{"formula": "L12 TaIr3", "sg": "Pm-3m", "case": "pressurized to 2 GPa", "xc": "HSE12", "theoretical bandgap [eV]": 0.0}
{"formula": "A15 Nb3Sn", "case": "-2% uniaxial strain parallel to [111]", "xc": "LDA", "theoretical bandgap [eV]": 0.0, "observed": "unstrained Nb3Sn (A15, Pm-3n): band gap = 0 eV (a metal, no gap)"}
{"formula": "Hf3N", "sg": "R-3c", "xc": "HISS", "theoretical bandgap [eV]": 0.0}
{"formula": "NbZr2SiC4", "sg": "P3m1", "xc": "HSE06", "theoretical bandgap [eV]": 0.0}
{"formula": "AuHg2InTe4", "sg": "I-42m", "case": "on the lattice of AgHg2InTe4", "xc": "HSE06", "theoretical bandgap [eV]": 0.0}
{"formula": "Cs2Rb2BeAsP", "sg": "R3m", "xc": "HSE06", "theoretical bandgap [eV]": 1.4}
{"formula": "Te2Se", "sg": "R3m", "case": "pressurized to 1 GPa", "xc": "rev-vdW-DF2", "theoretical bandgap [eV]": 0.3}
{"formula": "SiGe", "sg": "P-3m1", "xc": "WC", "remark": "doubtful: the gap is so narrow that the bands may be crossed or inverted", "theoretical bandgap [eV]": 0.0, "observed": "Si0.5Ge0.5 (alloy, amorphous): optical gap = 1.45 eV (film, hydrogenated a-Si,Ge:H, about 50 at.% Ge, glow discharge, Tauc plot)"}
{"formula": "Ga2AlN2P", "sg": "Imm2", "case": "+2.4% biaxial strain in the (001) plane", "xc": "HSE06", "theoretical bandgap [eV]": 1.3}
{"formula": "CoPt2Ni", "sg": "P2/m", "case": "(001) in-plane biaxial strain of +2.4%", "xc": "HSE06", "theoretical bandgap [eV]": 0.0}
{"formula": "PdSeO3", "sg": "P2_1/m", "case": "(001) in-plane biaxial strain of -0.8%", "xc": "r2SCAN0", "theoretical bandgap [eV]": 3.8, "observed": "PdSeO3 (P21/m): optical gap = 2.71 eV (nanostructure, 2 layers, UV-vis absorption)"}
{"formula": "Mg2SSe", "sg": "P-4m2", "xc": "HSE06", "theoretical bandgap [eV]": 3.9}
{"formula": "MgBeHg2S4", "sg": "I-42m", "xc": "HISS", "theoretical bandgap [eV]": 2.6}
{"formula": "CsLiNiF6", "sg": "P312", "xc": "DD-RSH-CAM", "theoretical bandgap [eV]": 8.3}
{"formula": "BaSiN2", "sg": "I-42d", "case": "(110) in-plane biaxial strain of +1.6%", "xc": "HSE06", "theoretical bandgap [eV]": 3.3, "observed": "unstrained BaSiN2 (Cmce): band gap = 4.1 eV (powder, diffuse reflectance)"}
{"formula": "In2Al2N3P", "sg": "Cm", "case": "+1% uniaxial strain parallel to [001]", "xc": "HSE06", "theoretical bandgap [eV]": 0.5}
{"formula": "Au2InGaTe4", "sg": "I-42m", "xc": "HISS", "theoretical bandgap [eV]": 0.3}
{"formula": "ZnPt2Si2", "sg": "C2/m", "xc": "HSE06", "theoretical bandgap [eV]": 0.0}
{"formula": "Ruddlesden-Popper Ba2SnO4", "sg": "I4/mmm", "case": "+1% uniaxial strain along [110]", "xc": "r2SCANh+SOC", "theoretical bandgap [eV]": 4.2}
{"formula": "stannite Cu2MnSnSe4", "xc": "PBEsol", "theoretical bandgap [eV]": 0.0, "observed": "Cu2MnSnSe4 (kesterite, I-4): band gap = 0.88 eV (direct)"}
{"formula": "MnP-type NiSi", "sg": "Pnma", "case": "+2% uniaxial strain along [100]", "xc": "HSE06", "theoretical bandgap [eV]": 0.0, "observed": "unstrained NiSi (Pnma): band gap = 0 eV (metallic, no gap)"}
{"formula": "BaHfSb2O8", "sg": "C2/m", "xc": "HSE06", "theoretical bandgap [eV]": 4.3}
{"formula": "Ag2HgSiSe3Te", "sg": "Cm", "case": "+1.5% biaxial strain in the (001) plane, other dimensions held", "xc": "HSE06", "theoretical bandgap [eV]": 0.7}
{"formula": "RuIn3", "sg": "P4_2/mnm", "case": "(110) in-plane biaxial strain of +2%", "xc": "HSE03", "theoretical bandgap [eV]": 0.4}
{"formula": "Ca2NBr", "sg": "R3m", "xc": "PBEsol", "theoretical bandgap [eV]": 2.4}
{"formula": "Ca2ThS4", "sg": "Cmmm", "xc": "HSE06", "theoretical bandgap [eV]": 3.3}
{"formula": "Sb3AsO2S4", "sg": "Cm", "xc": "rVV10", "theoretical bandgap [eV]": 1.1}
{"formula": "Mg2La2Pd", "sg": "I4/mmm", "case": "+3% biaxial strain in the (001) plane, other dimensions held", "xc": "r2SCAN", "theoretical bandgap [eV]": 0.0}
{"formula": "Ba4Tl3InAs4", "sg": "Cm", "xc": "optPBE-vdW", "theoretical bandgap [eV]": 1.0}
{"formula": "YCoAl5", "sg": "P4/mmm", "case": "lattice fixed to that of ScCoAl5", "xc": "AM05", "theoretical bandgap [eV]": 0.0}
{"formula": "AlBN2", "sg": "R3m", "case": "pressurized to 1.5 GPa", "xc": "WC", "theoretical bandgap [eV]": 3.1}
{"formula": "MgSO4", "sg": "I-4", "case": "-1% uniaxial strain parallel to [001]", "xc": "HSE06", "theoretical bandgap [eV]": 7.4}